Computed values

r²SCAN run on Mg2TiSiO6 (R3), +1.6% biaxial strain in the (10-10) plane finished: calculated direct band gap = 3.882 eV
LDA run on brookite TiO2 (Pbca) finished: calculated direct band gap = 2.255 eV; vs expt.: band gap 3.2 eV (brookite, approximate)
GGA-PBEsol run on K2Te (Pnma) finished: calculated direct band gap = 1.891 eV
HSE06@PBE run on SnGe5Se6 (Pm) (remark: doubtful: the step to a band edge, which was taken from another method's bands, may not hold here) finished: calculated direct band gap = 0.423 eV
HSEsol run on CdZnGeO4 (Pmma), on the lattice of CdZnSnO4 finished: calculated direct band gap = 1.663 eV
GGA-PBE run on 10H-SiC (P3m1), at 10 GPa finished: calculated direct band gap = 3.115 eV; vs expt.: SiC (cubic, F-43m) at ambient pressure: smallest direct gap 6.0 eV (300 K)
LDA run on MoSSe (P-3m1), -4.5% biaxial strain in the (0001) plane, other dimensions held finished: calculated direct band gap = 1.425 eV
r²SCAN run on GeSi3O8 (C2), +2% biaxial strain in the (001) plane finished: calculated direct band gap = 5.490 eV
GGA-PBE run on LaCuSbCl (R3m) finished: calculated direct band gap = 1.469 eV
r²SCAN run on Pb2HfTiO6 (P4/mmm), at 6 GPa finished: calculated direct band gap = 1.983 eV
HSE06@PBE run on HfZrO4 (Pc) finished: calculated direct band gap = 6.251 eV
HSE06@PBE run on GaSe (C2/m) finished: calculated direct band gap = 2.166 eV; vs expt.: GaSe (ε, P-6m2): smallest direct gap 2.03 eV (single crystal, 300 K, from excitonic lineshape fit to absorption edge, E perpendicular to c, optical absorption)
HSE06 run on ScTeCl, sheet, +3.6% uniaxial strain in its plane, at right angles to a shortest lattice vector finished: calculated direct band gap = 3.202 eV
HSE06@PBE run on BaSnZr2O6 (Pmm2), -3.6% biaxial strain in the (010) plane finished: calculated direct band gap = 4.050 eV
GW (G₀W₀@PBEsol) run on GaAl2N3 (P-3m1), +2.4% biaxial strain in the (10-10) plane finished: calculated direct band gap = 5.007 eV; vs expt.: GaAl2N3 (alloy, P63mc): band gap 4.87 eV (film, optical transmittance and reflectance)
HSE06@PBE run on Al3GaP2As2 (Fmm2) finished: calculated direct band gap = 2.155 eV